Simulation summary

Zn2Ta2O7 (Fd-3m) by DFT (PBEsol) => bulk modulus 149 GPa
Zn6SSe5 (P3m1) by DFT (PBE) => mean electron mass 0.11 m_e
beta-Si3N4 by SCAN => calculated band gap 4.98 eV; vs observed: Si3N4 (amorphous): band gap = 5.0 eV (stoichiometric)
Pb4FeMn (No. 97) by DFT (PBE) => density of states within about 0.2 eV of the Fermi level 0.731 states/eV per atom, spin polarisation near the Fermi level -29.55 %, largest spin moment on one atom 3.133 μB
rock-salt HfC (No. 225), +2% biaxial strain in the (001) plane by PET-OMAD-S (machine-learned potential) => lowest optical phonon at the zone centre (negative if imaginary) 331.2 cm⁻¹
tetragonal HfO2, +0.5% biaxial strain in the (001) plane by PET-OMAD-S (machine-learned potential) => energy relative to the unstrained cell 0.945 meV/atom, mean in-plane stress, positive in tension 2.766 GPa
FeLiC2O6 (No. 155) by PET-OMat-S (machine-learned potential) (remark: without LO-TO splitting) => top optical phonon 1388 cm-1
Ga5CdP4 (No. 160) by DFT-LDA => energy of formation -0.22 eV/atom
GaAlWO6 (P-421m) by DFT (PBE) => mean electron mass 0.74 m_e
Hf3Si3N8 (No. 146), on the lattice of Hf3Ge3N8 by DFT-LDA => calculated smallest direct gap 2.105 eV
NbNaN2 (No. 166) by DFT (r2SCAN) => lattice constant a 3.125 Å, lattice constant c 16.85 Å, density 5.031 g/cm³, mean distance to the nearest neighbour 2.204 Å, shortest distance from Na to its first shell of neighbours 2.490 Å, longest distance from Na to its first shell of neighbours 2.490 Å; vs observed: a = 3.144, c = 16.942 Å (single crystal, single-crystal diffraction)
SnSiO4 (No. 65), -4.5% biaxial strain in the (100) plane, other dimensions held by DFT (PBEsol) => energy relative to the unstrained cell 86.09 meV/atom, mean in-plane stress, positive in tension -33.91 GPa